[GGA-PBEsol] intermetallic AgAu2In in F-43m: E_f = -0.10 eV atom⁻¹
[MACE-MPA-0 (machine-learned potential)] In2NAs in R3m, +1.6% isotropic strain within the (0001) plane: cell volume per atom = 22.8 Å3/atom
[SevenNet-l3i5 (machine-learned potential)] magnesium zinc oxide MgZnO2 in C2: cell volume per atom = 9.9 Å3/atom
[GGA-PBEsol] indium gallium aluminum nitride InGaAlN3 in Cmc21, under 5 GPa pressure: distance from Al to its farthest first-shell neighbor = 1.899 angstrom, dilatation ΔV/V = -2.704 %
[SevenNet-0 (machine-learned potential)] lead zirconium titanium oxide Pb2ZrTiO6 in Pmm2, -2.25% isotropic strain within the (001) plane: energy relative to the unstrained structure = 4.822 meV per atom, mean in-plane stress σ∥ (positive = tensile) = -2.086 GPa
[r²SCAN] yttrium gallium nitride YGaN2 in P-4m2: calculated minimum direct band gap = 2.059 eV
[PW91] Bi2O2Se in I4/mmm: cell volume per atom = 19.5 Å3/atom [measured: volume = 18.49 Å³/atom (diffraction)]
[GGA-PBE] TaNbW2S4Se4 in P-6m2 (remark: doubtful: it includes the strain energy of another functional's geometry): E_f = -0.81 eV atom⁻¹
[SevenNet-l3i5 (machine-learned potential)] Pd4SiGe3 in Pm: wavenumber of the lowest-lying optical phonon at the Brillouin zone centre (negative if imaginary) = 62.97 cm⁻¹
[GGA-PBEsol] alpha-cristobalite SiO2 (remark: without LO-TO splitting): ω_max(Γ) = 1184 cm⁻¹ [measured: highest zone-centre phonon = 1196 cm⁻¹ (powder, infrared spectroscopy)]
[PBE+D3(BJ)] In2Ga2Se3Te in P3m1, +1.12% [11-20]/[1-100] shear strain: energy relative to the unstrained structure = 0.168 meV per atom, shear stress σs = 0.227 GPa
[GGA-PBE] Ga2InN3 in Immm: cell volume per atom = 10.9 Å3/atom